Calculations on monoclinic Cs5I4N2 (P2/m, #10) with r2SCAN+rVV10 yield a formation energy of -1.4 eV per atom.
When Ti2Ga (P63/mmc) is measured, the formation enthalpy is -117 kJ/mol, or -0.404 eV per atom (by high-temperature direct synthesis calorimetry). Calculations on hexagonal Ti2Ga intermetallic (P63/mmc, #194) with r2SCANh yield a formation energy of -0.5 eV per atom.
Calculations on trigonal BaIO6Pt (P312, #149) with DFT (r2SCAN) yield a formation energy of -1.1 eV per atom.
Experiment gives Co2VGa (Fm-3m) a formation enthalpy of -113 kJ/mol (at 298 K, by direct synthesis calorimetry). Calculations on cubic Co2VGa intermetallic (Fm-3m, #225) with HSEsol yield a formation energy of -0.3 eV per atom.
Calculations on Ca3Pt6Si2 (Im-3m) with DFT (r2SCAN) yield a formation energy of -1.0 eV per atom.
Calculations on rhombohedral Sr7Y6F31 (strontium yttrium fluoride) (R3, #146) with DFT (r2SCAN) yield a formation energy of -4.3 eV per atom.
With revTPSS, we obtain for monoclinic ClInS4Sb2 (C2/m, #12) a formation energy of -0.5 eV per atom.
Calculations on tetragonal SrNiN (strontium nickel nitride) (P42/mmc, #131) with DFT (r2SCAN) yield a formation energy of -0.6 eV per atom.
With DFT (r2SCAN), we obtain for rhombohedral Ca2BiZrO6 (calcium bismuth zirconium oxide) (R3, #146) a formation energy of -2.7 eV per atom.
Calculations on hexagonal Ti2InC (titanium indium carbide) (P63/mmc, #194) with r2SCAN0 yield a formation energy of -0.8 eV per atom.
With r2SCAN+rVV10, we obtain for Ba2NiRuSi2 (P-4m2) a formation energy of -0.6 eV per atom.
Experimentally, LaSb (Fm-3m) has a formation enthalpy of -261.1 kJ/mol (300 K, direct-reaction isoperibol calorimetry). Calculations on rock-salt LaSb (Fm-3m) with revTPSS yield a formation energy of -1.3 eV per atom.
Calculations on monoclinic Rb5UO6 (rubidium uranium oxide) (C2/m, #12) with DFT (r2SCAN) yield a formation energy of -2.2 eV per atom.
Calculations on ErAu2 (I4/mmm) with r2SCAN0 yield a formation energy of -1.0 eV per atom.
With DFT (r2SCAN), we obtain for rhombohedral F6KTe (R-3m, #166) a formation energy of -2.4 eV per atom.
Calculations on monoclinic Tb6Er2YSc3 intermetallic (C2/m, #12) with DFT (r2SCAN) yield a formation energy of 0.1 eV per atom.